{"compound": "MoRe6Co", "space_group": "P-6m2", "system": "+3% biaxial strain in the (11-20) plane", "method": "MACE-MPA-0 (machine-learned potential)", "V/N [A^3/atom]": 15.0}
{"compound": "tetragonal HfZrSi2O8", "space_group": "#119", "system": "-1.5% biaxial strain parallel to (110)", "method": "PBEsol", "V/N [A^3/atom]": 10.7}
{"compound": "rhombohedral Sc2InAlN4 (scandium indium aluminum nitride)", "space_group": "#166", "method": "PBEsol", "V/N [A^3/atom]": 10.8}
{"compound": "orthorhombic AlBN2", "space_group": "#25", "method": "rev-vdW-DF2", "V/N [A^3/atom]": 11.7}
{"compound": "orthorhombic Ti2GeO6", "space_group": "#21", "method": "SevenNet-l3i5 (machine-learned potential)", "V/N [A^3/atom]": 19.2}
{"compound": "rhombohedral Co3NiSi8 (cobalt nickel silicide)", "space_group": "#166", "method": "GFN1-xTB (tight binding)", "V/N [A^3/atom]": 13.9}
{"compound": "trigonal InGaSeTe", "space_group": "#164", "method": "MACE-MPA-0+D3(BJ) (machine-learned potential)", "V/N [A^3/atom]": 29.6}
{"compound": "vacancy-ordered double perovskite Cs2PtI6", "method": "PBEsol", "V/N [A^3/atom]": 39.9, "measured": "volume = 40.73 Å³/atom (diffraction)"}
{"compound": "monoclinic Zr2SnPtS8 (zirconium tin platinum sulfide)", "space_group": "#12", "system": "-1.2% biaxial strain parallel to (100)", "method": "GFN1-xTB (tight binding)", "V/N [A^3/atom]": 20.1}
{"compound": "monoclinic HfMoO5 (hafnium molybdenum oxide)", "space_group": "#5", "system": "at 4 gigapascals", "method": "PBEsol", "V/N [A^3/atom]": 11.7}
{"compound": "Pb2Se2VO8Cl", "space_group": "P21", "system": "at 4 GPa", "method": "PBEsol", "V/N [A^3/atom]": 14.4, "measured": "Pb2Se2VO8Cl (P21) at ambient pressure: volume = 15.75 Å³/atom (293 K, diffraction)"}
{"compound": "rhombohedral SiSn", "space_group": "#160", "method": "MACE-MPA-0 (machine-learned potential)", "V/N [A^3/atom]": 27.5}